DFT results

Q: What does PBE give for CaCrF4 in I4/mcm?
A: The largest atomic moment is 3.02 μB, the magnetisation is 0.00 T and the lead of parallel spins over the best other order is -2 meV per magnetic atom.

Q: What does r2SCAN+rVV10 give for Fe4O5(OH)3 in P1?
A: The largest atomic moment is 3.80 μB, the magnetisation is 0.00 T and the lead of parallel spins over the best other order is -159 meV per magnetic atom.

Q: What does r2SCAN+rVV10 give for Fe2KF6 in C2/m?
A: The largest atomic moment is 3.75 μB, the magnetisation is 0.00 T and the lead of parallel spins over the best other order is -3 meV per magnetic atom.

Q: What does r2SCAN give for CrFeBaF7 in C2?
A: The largest atomic moment is 3.36 μB, the magnetisation is 0.00 T and the lead of parallel spins over the best other order is -23 meV per magnetic atom.

Q: What does r2SCAN+U+rVV10 give for lithium nickel dioxide (LiNiO2) in C2/m?
A: The largest atomic moment is 1.19 μB, the magnetisation is 0.36 T, the size of the spin polarisation at Fermi level is 100 % and the lead of parallel spins over the best other order is 12 meV per magnetic atom.

Q: What does r2SCAN+rVV10 give for NpCuFrTe3 in Cmcm (remark: the magnetic order is undecided)?
A: The largest atomic moment is 3.27 μB, the magnetisation is 0.00 T and the lead of parallel spins over the best other order is -1 meV per magnetic atom.

Task: estimate the HSE06 result for ReTiLaNaO6 in P21.
Answer: largest atomic moment 1.35 μB, magnetisation 0.00 T and lead of parallel spins over the best other order -64 meV per magnetic atom

Q: What does PBE give for SnMn in P63/mmc?
A: The largest atomic moment is 3.09 μB, the magnetisation is 0.00 T, the size of the spin polarisation at Fermi level is 0.0 % and the lead of parallel spins over the best other order is -40 meV per magnetic atom.

Task: estimate the r2SCAN result for Fe3AgSe5 in C2221.
Answer: largest atomic moment 3.45 μB, magnetisation 0.00 T and lead of parallel spins over the best other order -448 meV per magnetic atom

Task: estimate the r2SCAN+rVV10 result for FeBr3 in R-3.
Answer: largest atomic moment 3.91 μB, magnetisation 0.00 T and lead of parallel spins over the best other order -15 meV per magnetic atom
Experiment gives it an ordered moment of 4.9 μB (single crystal, for Fe, 4.8 K, single-crystal neutron diffraction).

Task: estimate the r2SCAN result for Pd2MgGd2 in P4/mbm (remark: the magnetic order is undecided).
Answer: largest atomic moment 7.11 μB, magnetisation 1.53 T, size of the spin polarisation at Fermi level 28 % and lead of parallel spins over the best other order 0.0 meV per magnetic atom

Q: What does r2SCAN give for CoYH3 in Cmcm?
A: The largest atomic moment is 1.09 μB, the magnetisation is 0.00 T and the lead of parallel spins over the best other order is -121.1 meV per magnetic atom.